DFT results

SrPbMnO4 (space group C2/m, No. 12), double counting: following, kelvin: 600 by PBEsol+DMFT at 600 K, paramagnetic → PM-phase electronic gap within DMFT 1.1 eV, largest long-lived local moment along one axis in paramagnetic DMFT 2.9 μ_B, largest equal-time local moment along one axis in DMFT 3.12 μ_B
LaSbOTe2 (space group R-3m, No. 166) by r2SCAN+rVV10 → crystallographic density D_x 6.37 g cm⁻³, energy above the convex hull of competing phases 83 meV/atom, atomization energy per atom 4.63 eV per atom
Li2HgCdO2BrCl (space group Pmma) by PBE → computed band gap 1.6 eV
FePO4·H2O (space group C2/c, No. 15) by r2SCAN+U → magnetic moment per atom 0.0 μB/atom
SrMnTeO6 (space group P312) by r²SCAN → magnetic moment per atom 0.0 μB/atom
AcSiO2N (space group Cmc21) by r²SCAN → average volume per atom 15 Å³ per atom
MnAl2Te4 (space group I-42m, No. 121) by r2SCANh → average volume per atom 32 Å³ per atom
CrTaOCl5 (space group P1, No. 1) by r2SCAN+U → largest atomic magnetic moment 3.06 μ_B, magnetisation μ_0M 0.00 T, min(E_non-FM) − E_FM -2 meV per magnetic atom
dolomite-type SrSn(BO3)2 by PBEsol, fully quasi-harmonic → average linear CTE at 300 K from full quasi-harmonic PBEsol calculations 4.7 ×10⁻⁶ K⁻¹
Cs2TlVF6 (space group Fm-3m, No. 225) by PBE → average volume per atom 21 Å³ per atom [experimental value: volume 19.68 Å³/atom (diffraction)]
PtInSn (space group F-43m, No. 216) by r²SCAN → bulk modulus B_0 108 GPa
RbCrI3 (space group P-1, No. 2) by r²SCAN → magnetic moment per atom 0.0 μB/atom
Ti3Ni4Sb4 (space group I-42m) by PBE → average volume per atom 19 Å³ per atom
Sr2CuRuO6 (space group Cm) by r²SCAN → crystallographic density D_x 6.08 g cm⁻³, energy above the convex hull of competing phases 31 meV/atom, atomization energy per atom 4.98 eV per atom
LuZr4Ga3 (space group Cmcm, No. 63) by r²SCAN → crystallographic density D_x 7.39 g cm⁻³, energy above the convex hull of competing phases 19 meV/atom, atomization energy per atom 5.01 eV per atom, D(E_F) 0.63 per eV per atom
Cs2FeO(PO4) (space group Ama2) by r2SCAN+U → average volume per atom 19 Å³ per atom
ReSeBr3 (space group C2/m, No. 12) by r2SCAN+rVV10 → largest atomic magnetic moment 0.26 μ_B, magnetisation μ_0M 0.00 T, min(E_non-FM) − E_FM -11 meV per magnetic atom
AgMgF3 (space group R-3c) by r²SCAN → crystallographic density D_x 5.27 g cm⁻³, energy above the convex hull of competing phases -15 meV/atom, atomization energy per atom 4.22 eV per atom
GaSCl (space group Pmn21) by PBE → crystallographic density D_x 2.53 g cm⁻³, atomization energy per atom 3.28 eV per atom
CdSbO2F (space group P4/nmm, No. 129) by r²SCAN → rigidity modulus 33 GPa, Young's modulus 83 GPa
cubic double perovskite Ba2LuOsO6 by r²SCAN → average volume per atom 14 Å³ per atom
TlBiHf2O6 (space group R3, No. 146) by r2SCANh → average volume per atom 14 Å³ per atom
CaTh2Ti2N6 (space group I4/mmm, No. 139) by r²SCAN → computed direct band gap 0.93 eV
chalcopyrite zinc germanium diarsenide by r2SCAN+rVV10 → E_form -0.2 eV per atom [experimental value: formation enthalpy -73.2 kJ/mol]
Cs2LiAsO4 (space group Cmc2_1, No. 36) by PBE → crystallographic density D_x 4.32 g cm⁻³, energy above the convex hull of competing phases -7 meV/atom, atomization energy per atom 4.08 eV per atom
KLa2NiO5 (space group P2_1/c, No. 14) by r2SCANh → magnetic moment per atom 0.1 μB/atom
Ti6ZnGe (space group Pm-3) by r²SCAN (remark: the magnetic order is undecided) → largest atomic magnetic moment 0.17 μ_B, magnetisation μ_0M 0.00 T, modulus of the electron spin polarization P(E_F) 0.0 %, min(E_non-FM) − E_FM -2 meV per magnetic atom
Sr2LuSbO6 (space group C2/m, No. 12) by DD-r2SCANH with spin-orbit coupling → computed band gap 6.8 eV
strontium metavanadate (space group Cmc2_1, No. 36), no spin by r2SCAN+rVV10 → rigidity modulus 51.3 GPa, Young's modulus 130 GPa
CeOsGa (space group C2/m, No. 12) by r²SCAN → crystallographic density D_x 10.89 g cm⁻³, energy above the convex hull of competing phases -11 meV/atom, atomization energy per atom 5.47 eV per atom, D(E_F) 0.28 per eV per atom
Cs5Co2O7 (space group P2_1/c, No. 14) by r2SCAN+U → average volume per atom 24 Å³ per atom
Li2HfTaO4 (space group I-4m2, No. 119) by r²SCAN → E_form -2.5 eV per atom